Computed values

AgCd2AlTe4 (#121)
functional: r2SCAN+rVV10
ΔEf: -0.46 eV/atom

In0.369Ga0.631P (F-43m), random alloy
functional: r2SCAN+rVV10
ΔEf: -0.43 eV/atom

MgSbS2Br (#12)
functional: r2SCAN+rVV10
ΔEf: -1.04 eV/atom

SrNiF6 (#166)
functional: DFT-r2SCAN
ΔEf: -2.74 eV/atom

La3Au4Ge4 (#71)
functional: DFT-r2SCAN
ΔEf: -0.79 eV/atom

Na8UO6 (#148)
functional: r2SCAN+rVV10
ΔEf: -1.98 eV/atom

Cu2ZnSnSe4 (I-42m)
functional: DFT-r2SCAN
ΔEf: -0.47 eV/atom
experiment: Cu2ZnSnSe4 (I-4): formation enthalpy = -392 kJ/mol (calorimetry of direct synthesis from the elements)

LaTi2O5 (#59)
functional: DFT-r2SCAN
ΔEf: -3.44 eV/atom

Cs2NaCoCl6 (Immm)
functional: r2SCAN+U+rVV10
ΔEf: -1.68 eV/atom

NbBS (#166)
functional: r2SCAN+rVV10
ΔEf: -1.06 eV/atom

Cu2ZnSn0.375Ge0.625S4 (I-4), random alloy
functional: DFT-r2SCAN
ΔEf: -0.57 eV/atom

CaAgP (#189)
functional: DFT-r2SCAN
ΔEf: -0.88 eV/atom

Sr2CuAg (R3m)
functional: r2SCAN+rVV10
ΔEf: -0.11 eV/atom

Ge3Te4 (R-3m)
functional: r2SCAN+rVV10
ΔEf: -0.03 eV/atom

La2C2Cl (#15)
functional: DFT-r2SCAN
ΔEf: -1.16 eV/atom

Cu3AsS2.5Se1.5 (#121), random alloy
functional: DFT-r2SCAN
ΔEf: -0.24 eV/atom